Formula & Symmetry & Case & Theory & Remark & Result & experimental value \\
\hline
NiRhPtGe & Fmmm & - & r2SCAN & - & net magnetic moment 0.23 μB/atom & - \\
CsC$_{2}$N$_{2}$I$_{3}$ & Pmmn & - & HSE06 & - & theoretical least direct gap 4.53 eV & - \\
EuYScZrO6 & P21 & - & r2SCAN & the magnetic order is undecided & net magnetic moment 0.70 μB/atom & - \\
NaTe & P2$_{1}$/c & - & r2SCAN+rVV10 & - & volume 29.0 Å³/atom & - \\
LiAuCl$_{2}$ & R$\bar{3}$m & - & r2SCANh & - & formation energy -1.20 eV/atom & - \\
BiTeBr & P3m1 & start: r²SCAN & GW (G0W0 from r2SCAN) & - & theoretical band gap 1.93 eV & band gap 0.6 eV (polar trigonal layered, optical spectroscopy) \\
Al(SO$_{4}$)F & I2$_{1}$2$_{1}$2$_{1}$ & - & r2SCAN & - & density 3.02 g/cm³; cohesive energy 4.90 eV/atom & - \\
VMo$_{3}$H$_{4}$ & P6$_{3}$/mmc & no spin & r2SCAN & - & formation energy -0.02 eV/atom & - \\